Computed values

Mn2NiAuSb2 (R3m) (biaxially strained by +1% in the (0001) plane, cell otherwise fixed) was studied in DFT (PBE), where its magnetic moment equals 1.50 μB per atom. ordered Ta0.25Nb0.75N (Imm2) (+1.2% equibiaxial strain in (001)) was studied in DFT (PBEsol), where its longest distance from Nb to its first shell of neighbours equals 2.218 Å and its strain normal to the (001) plane equals -0.744 %. Within DFT (PBE), ordered HgS0.5Te0.5 (P4/mmm) is found to have a calculated band gap of 0.00 eV. Nb3V3Ru2 (R3m) was studied in PET-OMat-S (machine-learned potential), where its lowest optical phonon at the zone centre (negative if imaginary) equals 133.8 cm⁻¹. CaMnBiBr (Pmm2) was studied in DFT-LDA (remark: not the ground state), where its mean Fermi velocity equals 1.950 10⁵ m/s and its largest spin moment on one atom equals 4.749 μB. tetragonal LaOF ([110] axis strained by -3.6%, remaining dimensions unchanged) was studied in DFT (PBEsol), where its mean distance to the nearest neighbour equals 2.421 Å, its shortest distance from F to its first shell of neighbours equals 2.565 Å and its longest distance from F to its first shell of neighbours equals 2.887 Å. Within GW (G₀W₀@PBE), ordered Si0.625Ge0.375 (P-43m) (-2.4% equibiaxial strain in (111)) is found to have a calculated band gap of 0.69 eV. Within DFT (PBEsol), a two-dimensional (2D) nanosheet of ordered In0.5Ga0.5Se is found to have an electron effective mass of 0.15 electron masses. Within r2SCAN meta-GGA, NiFeO3 (R32) (remark: doubtful: it includes the strain energy of another functional's geometry) is found to have a formation energy of -1.34 eV per atom. rhombohedral Al4C3 (-1.5% equibiaxial strain in (0001)) was studied in DFT (PBEsol), where its volume equals 11.2 Å³ per atom. In the lab, unstrained Al4C3 (R-3m) shows a volume of 11.42 Å³/atom (diffraction). ordered Sn0.25Si0.75C (P-43m) ([111] axis strained by -3.6%, remaining dimensions unchanged) was studied in r2SCAN meta-GGA, where its energy relative to the unstrained cell equals 23.65 meV/atom and its uniaxial stress, positive in tension equals -18.43 GPa. NiAgCuIn (Pmmm) was studied in vdW-DF-cx (remark: without LO-TO splitting), where its highest zone-center phonon equals 228 cm⁻¹. Within DFT-LDA, rutile (TiO2) (+3% equibiaxial strain in (110)) is found to have a lattice constant a of 4.599 Å, a lattice constant c of 3.011 Å, a density of 4.169 g/cm³, a mean distance to the nearest neighbour of 1.959 Å, a shortest distance from O to its first shell of neighbours of 1.947 Å and a longest distance from O to its first shell of neighbours of 2.027 Å. Experiment gives unstrained TiO2 (rutile, P42/mnm) a = 4.592, c = 2.957 Å and a density of 4.23 g/cm³. Within DFT (PBE), PbGe7 (P3m1) (uniaxial strain ∥ [0001]: -2%) is found to have a mean transverse strain of 0.437 %. Within DFT (PBEsol), hcp Ir (P63/mmc) is found to have a density of states within about 0.2 eV of the Fermi level of 1.212 states/eV per atom. La3AgGeS7 (P63) was studied in r2SCAN meta-GGA, where its volume equals 23.3 Å³ per atom. Within DFT (PBEsol), In2ScLaO6 (P-6m2) is found to have an elastic constant C13 of 76.37 GPa, an elastic constant C33 of 186.4 GPa, an elastic constant C44 of 31.77 GPa and a Poisson's ratio (Hill average) of 0.418. Within PBE+U, EuLaZn5Sn (Cmcm) is found to have a lattice constant a of 4.626 Å, a lattice constant b of 16.80 Å and a lattice constant c of 9.222 Å. Cd4AsPCl2 (Pm) (Pm ordering, 62% unlike pairs) was studied in DFT (PBEsol), where its density equals 4.942 g/cm³ and its mean distance to the nearest neighbour equals 2.512 Å. As2SeTe2 (R-3m) was studied in PBE+D3(BJ), where its lowest optical phonon at the zone centre (negative if imaginary) equals 56.08 cm⁻¹. Within PET-OMat-S (machine-learned potential), LiMnAs (P4/nmm) (uniaxial strain ∥ [110]: +1%) is found to have an energy relative to the unstrained cell of 0.676 meV/atom and a uniaxial stress, positive in tension of 1.416 GPa. Within r2SCAN meta-GGA, BaAg2O2 (I41/amd) (lattice fixed to that of SrAg2O2) is found to have a mean distance to the nearest neighbour of 2.134 Å and a mean distance from the Ba site to its 2 nearest neighbours of 2.479 Å. Within WC, MgCdCuO3 (Cmcm) (remark: doubtful) is found to have a density of states within about 0.4 eV of the Fermi level of 0.330 states/eV per atom. PtIr3GeSi3 (Pm) was studied in DFT (PBEsol), where its formation energy equals -0.67 eV per atom. A sheet of WMoTe4 was studied in PBE+rVV10L (remark: doubtful), where its electron effective mass equals 0.50 electron masses. Within EAM (force field), L12 AuCu3 (Pm-3m) (+0.75% shear strain between [110] and [001]) is found to have an energy relative to the unstrained cell of 0.178 meV/atom and a shear stress of 0.583 GPa. Within SevenNet-l3i5 (machine-learned potential), Pb3ZrTi2O9 (Pmm2) (remark: doubtful: it relaxed to a cell whose proportions differ from the given one's by over 8%) is found to have a volume of 14.5 Å³ per atom. Within r2SCAN meta-GGA, NbSnS2 (P63/mmc) (at 3 GPa) is found to have a volume of 20.3 Å³ per atom. In experiments on NbSnS2 (P63/mmc) at ambient pressure, the volume is 20.78 Å³/atom (diffraction). Within DFT (PBE), Ga2NP (Pmc21) is found to have a formation energy of -0.28 eV per atom. MnCd3 (P4/mmm) was studied in PET-OMat-S (machine-learned potential) (remark: doubtful: it relaxed to a cell whose proportions differ from the given one's by over 8%), where its shear modulus (Hill average) equals 27.71 GPa, its Young's modulus (Hill average) equals 70.63 GPa, its elastic constant C11 equals 64.94 GPa, its elastic constant C12 equals 46.13 GPa, its elastic constant C13 equals 45.40 GPa and its elastic constant C33 equals 65.58 GPa. HfNbTi2O8 (Cm) (+1.5% biaxial strain in the (001) plane, other dimensions held) was studied in SevenNet-l3i5 (machine-learned potential), where its energy relative to the unstrained cell equals 6.447 meV/atom and its mean in-plane stress, positive in tension equals 4.890 GPa. InAlPSb (R3m) was studied in SevenNet-0 (machine-learned potential), where its volume equals 28.4 Å³ per atom.